{"formula": "rock-salt LaS", "sg": "Fm-3m", "case": "(100) surface", "xc": "r²SCAN", "specific surface energy [J m-2]": 0.64}
{"formula": "wurtzite BeS", "case": "P_S", "xc": "r2SCAN+rVV10, against HSE06's band edges", "acceptor energy level EA measured from the top of the valence band [eV]": 1.41, "min(ET − EV, EC − ET) for the deepest defect level [eV]": 1.41, "E_peak of the acceptor emission [eV]": 2.71, "classical capture barrier [eV]": 3.62}
{"formula": "MgInO(PO4)", "sg": "Pnma", "xc": "r2SCAN+rVV10", "shear modulus [GPa]": 53, "Young's modulus [GPa]": 139}
{"formula": "CuInMo2O8", "sg": "C2/m", "lab value": "CuInMo2O8 (C2/c): volume 11.46 Å³/atom (diffraction)", "xc": "r²SCAN", "atomic volume [Å³/atom]": 15.9}
{"formula": "BaPd4Si4", "sg": "I4/m", "xc": "r²SCAN", "formation enthalpy [eV atom⁻¹]": -0.58}
{"formula": "CsBS6", "sg": "Pmn2_1", "xc": "r2SCAN+rVV10", "atomic volume [Å³/atom]": 27.4}
{"formula": "Fe10Ga4Te3", "sg": "P6_3/m", "xc": "r²SCAN", "maximum atomic magnetic moment μ_max [μB]": 2.73, "magnetization [T]": 1.13, "absolute DOS spin polarization at EF [%]": 19, "ferromagnetic stabilization energy relative to the lowest competing magnetic order [meV per magnetic atom]": 33}
{"formula": "Ni26IrPt4AuGe30BSb", "sg": "Pm", "xc": "r²SCAN", "shear modulus [GPa]": 65, "Young's modulus [GPa]": 169}
{"formula": "NiSn6O8", "sg": "Fm-3m", "xc": "r²SCAN", "crystal density [g/cm3]": 6.58, "decomposition energy (negative if stable) [meV/atom]": 166, "cohesive energy per atom [eV atom⁻¹]": 4.49}
{"formula": "AlSiTe", "sg": "R-3m", "xc": "HSE", "theoretical Eg^dir [eV]": 1.96, "theoretical band gap with SOC [eV]": 1.48}
{"formula": "Li4ZnTeO6", "sg": "C2/m", "xc": "HSE", "magnetization M [μB per atom]": 0.00}
{"formula": "Na2Li2Cu6Mg2As4S13", "sg": "I222", "xc": "HSE", "formation enthalpy [eV atom⁻¹]": -0.67}
{"formula": "Zr2Sn", "sg": "P-62m", "case": "(21-31) surface", "xc": "r²SCAN", "specific surface energy [J m-2]": 1.72}
{"formula": "low-temperature LiGaSi2O6 clinopyroxene", "case": "(110) surface, on: cation", "xc": "r²SCAN", "adsorption energy of NH3 at a cation site [eV]": -1.32}
{"formula": "Pb2Sc5Zr2N6", "sg": "P6_3/mmc", "case": "compare: mixture", "xc": "RPBE against the same mixture relaxed again", "RPBE formation energy with respect to the mixture of competing phases [meV/atom]": 66}
{"formula": "V3Pd22In7", "sg": "Fmmm", "xc": "r²SCAN", "shear modulus [GPa]": 51, "Young's modulus [GPa]": 139}